compound	space group	case	functional	V/N [A^3/atom]	experimental value
SnZrTe10	No. 38	at 4 GPa	r²SCAN+rVV10	30.3	-
Cr3Ta2C2N3	No. 156	-1.5% biaxial strain in the (0001) plane	SCAN+rVV10	9.0	-
Sn3Br4I2	No. 164	+1% biaxial strain in the (0001) plane	rev-vdW-DF2	36.7	-
SbBi3	No. 229	-	OFR2	32.2	-
PbSnGe4Si10	No. 38	-	GFN1-xTB (tight binding)	24.1	-
PdO2F	C2221	-	r2SCAN	11.5	-
SrAsH	No. 160	-0.75% biaxial strain in the (0001) plane	vdW-DF-cx	21.6	-
Ti	No. 191	-	rMS-RPBEl	17.2	Ti (P63/mmc): volume = 17.66 Å³/atom (diffraction)
BaB2HfO6	No. 148	-	PBEsol	12.8	BaB2HfO6 (R3c): volume = 13.00 Å³/atom (295 K, diffraction)
InS	No. 216	at 1.5 GPa	SCAN	29.1	InS (Pnnm) at ambient pressure: volume = 23.29 Å³/atom (diffraction)
InZnAgPd	No. 216	-	HSE06	16.9	-
WLuCa2O6	No. 12	-	PET-OMAD-S (machine-learned potential)	12.7	-
beta-GaCo	-	-1.5% biaxial strain in the (111) plane	AM05	11.2	unstrained GaCo (Pm-3m): volume = 11.92 Å³/atom (diffraction)
ReMo2SSe5	No. 8	-	rev-vdW-DF2	19.8	-
IrCs2Cl4IBr	No. 107	-	r2SCAN	32.5	-
NbTlBa2O6	No. 148	+1.6% uniaxial strain along [0001]	PBEsol	14.8	-
shandite-type In2Ni3Se2	-	+1% uniaxial strain along [1-100]	TPSS	17.0	-
CdZn2Mg3S3Se3	No. 8	-	MACE-MPA-0 (machine-learned potential)	24.5	-
PbSnV6	No. 200	-	PBEsol	15.0	-
Ga2Cu2ZrHf	No. 187	-	HSE06	16.5	-
Mg4CdO5	No. 139	-	MACE-MPA-0 (machine-learned potential)	10.7	-
AgScSe2	No. 156	-	HSE06	24.0	-
PtS	No. 225	-	SOGGA	15.2	PtS (P42/mmc): volume = 18.36 Å³/atom (diffraction)
TiAu2	P6/mmm	-	OFR2	16.7	TiAu2 (I4/mmm): volume = 16.74 Å³/atom (diffraction)